Computed values

With r2SCAN meta-GGA, we obtain for rhombohedral Sc₂GeS (R3̄m, No. 166) a volume per atom of 19.5 A^3/atom.

With r2SCAN meta-GGA, we obtain for tetragonal AuPd₂V (P4/mmm, No. 123) (under uniaxial strain of +1.5% in the [100] direction, other dimensions fixed) a theoretical bandgap of 0.00 eV.

Calculations on SbN9 (R-3) (at 8 GPa) with evGW@r2SCAN yield a theoretical bandgap of 3.94 eV.

Calculations on tetragonal AlLaCa₂N (P4/mmm, No. 123) with DFT-LDA yield an electronic density of states near the Fermi level (within about 0.2 eV) of 1.005 states/eV per atom.

Calculations on orthorhombic ZnPb₂SSe₂ (Imm2, No. 44) with AM05 yield a CBM effective mass of 0.20 m0.

Calculations on tetragonal Zn₃Mg₂Ca (P4/mmm, No. 123) with DFT (PBEsol) yield an electronic density of states near the Fermi level (within about 0.2 eV) of 0.384 states/eV per atom.

With RS-DDH, we obtain for tetragonal NbTaAu₂Ag₄S₈ (P4̄m2, No. 115) (-3% (001) biaxial strain) a theoretical E_g (direct) of 2.953 eV.

With HSE06 hybrid DFT, we obtain for In4AsP3 (Cm) a theoretical bandgap of 1.14 eV.

Calculations on W (under uniaxial strain of +1% in the [111] direction, other dimensions fixed) with r2SCAN meta-GGA yield a resistivity ρ at 300 K of 5.2 μΩ·cm. Measurements on unstrained W (Im-3m) find a resistivity of 5.6 μΩ cm (bulk).

With SG4, we obtain for orthorhombic TaBa₃N₃ (Cmcm, No. 63) a hole effective mass m_h* harmonically averaged over directions of 0.736 m0.

Calculations on trigonal Pb₃ZnMg₂Se₃Te₃ (P31m, No. 157) with mTASK yield a CBM effective mass of 0.28 m0.

With HISS, we obtain for monoclinic In₂CuAgS₂Te₂ (C2, No. 5) a volume per atom of 27.1 A^3/atom.

With r2SCAN meta-GGA, we obtain for Sr2Sb2O2S3 (C2/m) (+1.2% biaxial strain in the (001) plane) a ΔE vs. the undeformed cell of 2.123 meV per atom and an avg. in-plane stress (+ = tension) of 1.260 GPa.

With MACE-MPA-0 (machine-learned potential), we obtain for trigonal Cd₃Pd₂ (P3̄m1, No. 164) a Hill-averaged shear modulus G_H of 21.63 GPa, a Hill Young's modulus E_H of 58.85 GPa, an elastic stiffness c11 of 99.44 GPa, an elastic stiffness c12 of 62.95 GPa, an elastic stiffness c13 of 42.12 GPa and an elastic stiffness c33 of 140.0 GPa.

With r2SCANh, we obtain for rhombohedral Al₂In₃As₅ (R3m, No. 160) (at a pressure of 4 GPa) a theoretical E_g (direct) of 1.499 eV.

Calculations on hexagonal TiVWC₃ (P6̄, No. 174) with AM05 yield an E_form of -0.11 eV per atom.

Calculations on trigonal PdRh (P3m1, No. 156) with HSEsol+SOC yield an electronic density of states near the Fermi level (within about 0.2 eV) of 0.983 states/eV per atom and a mean Fermi velocity ⟨v_F⟩ of 3.911 10⁵ m/s.

Calculations on rhombohedral ZrSe₂ (R3̄m, No. 166) (-1.5% (0001) biaxial strain) with HSE06+D3 yield a theoretical E_g (direct) of 1.795 eV, a ΔE vs. the undeformed cell of 4.913 meV per atom and an avg. in-plane stress (+ = tension) of -2.081 GPa. Experiment gives unstrained ZrSe2 (P-3m1) a smallest direct gap of 1.61 eV.

With optB88-vdW, we obtain for tetragonal NiLaCa₂Ba (P4/mmm, No. 123) an electronic density of states near the Fermi level (within about 0.2 eV) of 0.964 states/eV per atom.

With DFT (PBEsol), we obtain for tetragonal PbCa₄Te₅ (I4/mmm, No. 139) (at a pressure of 0.5 GPa) (remark: doubtful) a static dielectric constant κ of 22.9.

With r2SCAN-L, we obtain for tetragonal Li₂KF₃ (I4/mmm, No. 139) a volume per atom of 11.3 A^3/atom.

Calculations on YCu4Zn2 (I4/mmm) (+2.25% biaxial strain in the (001) plane, other dimensions held) with SevenNet-0 (machine-learned potential) yield a ΔE vs. the undeformed cell of 9.989 meV per atom and an avg. in-plane stress (+ = tension) of 4.494 GPa.

With B1WC, we obtain for monoclinic BaCaMg₄Sb₂Bi₂ (Cm, No. 8) a theoretical bandgap of 1.42 eV.

With HSE06 hybrid DFT, we obtain for monoclinic Cu₃CsS₂ (C2/m, No. 12) an average distance from the Cs site to its 20 nearest neighbors of 3.835 angstrom.

With mBJ, we obtain for monoclinic MgGeO₃ (P2₁/m, No. 11) (remark: doubtful) a hole effective mass m_h* harmonically averaged over directions of 4.059 m0.

Calculations on rhombohedral RhNaS₂ (R3̄m, No. 166) with PET-MAD-S 1.6 (machine-learned potential) yield a lowest optical phonon frequency at Γ (imaginary shown as negative) of 140.6 cm⁻¹.

Calculations on ceria (CeO₂) (Fm3̄m, No. 225) (sheared by +1.5% between the [001] and [110] axes) with r2SCANh yield a theoretical bandgap of 3.09 eV. As measured, unstrained CeO2 (Fm-3m) has an optical gap of 3.25 eV (from O 2p to Ce 4f states, at an unstated temperature, by diffuse reflectance).

With TM, we obtain for MgSnF6 (Fm-3m) a volume per atom of 15.4 A^3/atom.

With DFT (PBEsol), we obtain for hexagonal PdBaO₃ (P6₃mc, No. 186) a CBM effective mass of 1.50 m0.

Calculations on tetragonal Na₂KBN₂ (I4/mmm, No. 139) with PET-MAD-S 1.6 (machine-learned potential) yield an E_form of -0.68 eV per atom.

Calculations on tetragonal Al₂ZnCuY (I4mm, No. 107) with r2SCAN+SOC yield an electronic density of states near the Fermi level (within about 0.2 eV) of 0.347 states/eV per atom.

With r2SCAN meta-GGA, we obtain for monoclinic CdCa₄SrSe₆ (C2/m, No. 12) (-3.6% (010) biaxial strain) a ΔE vs. the undeformed cell of 23.76 meV per atom and an avg. in-plane stress (+ = tension) of -4.192 GPa.